{"formula": "RuRh₂Ag", "sg": "P3m1", "xc": "DFT-PBEsol", "V/N [A^3/atom]": 14}
{"formula": "paramontroseite vanadium dioxide", "sg": "Pnma", "case": "+1% biaxial strain in the (001) plane", "xc": "MACE-MPA-0 (machine-learned potential)", "remark": "doubtful: it relaxed to a cell whose proportions differ from the given one's by over 8%", "V/N [A^3/atom]": 12, "lab value": "unstrained VO2 (Pnma): volume = 11.21 Å³/atom (diffraction)"}